Calculated properties

Zr5P10O28F14 [C2/m]
functional: HSE06 hybrid DFT
calculated smallest direct gap: 6.09 eV

dirhodium trisulfide [R-3]
functional: r2SCAN meta-GGA
mean atomic volume: 17.4 Å³ per atom
experiment: Rh2S3 (Pbcn): volume 15.54 Å³/atom (diffraction)

NiBTe3 [P-3]
functional: r²SCAN+rVV10
magnetic moment per atom: 0.00 μ_B/atom

WMoN4 [F-43m]
functional: r2SCAN meta-GGA
mean atomic volume: 25.5 Å³ per atom

PtWSe4 [P3m1]
functional: r²SCAN+rVV10
calculated energy band gap: 0.46 eV

Si3N4 [Imma], (120) surface
functional: r2SCAN meta-GGA
valence band maximum below the vacuum level: 5.77 eV

CrZn3P4 [C2/m]
functional: r²SCAN+rVV10
volumetric mass density: 4.98 g/cc
ΔE vs. competing phases: 275 meV per atom
cohesive energy: 2.95 eV per atom
density of states at the Fermi level: 0.46 per eV per atom

magnesium selenide [I-43d]
functional: r2SCAN meta-GGA
B_0: 51 GPa
experiment: MgSe (Fm-3m): bulk modulus 62.8 GPa (powder, energy-dispersive X-ray diffraction under pressure)